Computed values

Compound & Space group & Method & Theoretical band gap [eV] & measured \\
\hline
LuBiAlTe3 & P-3m1 & HSE06 with spin-orbit coupling & 0.28 & - \\
Na5(CN2)2(N3) & I4/mmm & HSE06 & 4.04 & - \\
Ni$_{14}$GaAs & P4/mmm & r2SCAN & 0.00 & - \\
CdZnSe2 & P-4m2 & HSE06 & 1.79 & CdZnSe2 (alloy, F-43m): band gap = 2.1 eV (experimental value quoted from Adachi's 2009 compilation) \\
Zr$_6$NbN$_8$ & Cm & r2SCAN & 0.00 & - \\
CeSbNTe$_2$ & R-3m & HSE06 & 0.71 & - \\
AuAlSnTe4 & I-4 & HSE06+D3 & 0.77 & - \\
LaTa$_3$O$_9$ & Pnma & r2SCAN & 3.30 & LaTa3O9 (perovskite): band gap = 3.87 eV \\
Bi$_2$MnO$_4$ & Imm2 & r2SCAN+U & 0.24 & - \\
CsUO$_3$ & Pm-3m & HSE06 & 3.69 & - \\
SiPS & Pnma & HSE06 & 2.19 & - \\
YRuBeB & Pna2$_1$ & HSE06 & 0.42 & - \\
GdSiBO$_5$ & P2$_1$/c & HSE06 & 7.09 & - \\
CaNb2O6 & P-3 & HSE06 & 5.39 & - \\
Li₂SrTiSe₄ & I-42m, tetragonal & HSE06 & 2.32 & - \\
PtSnSe & R3 & HSE06 with spin-orbit coupling & 0.90 & - \\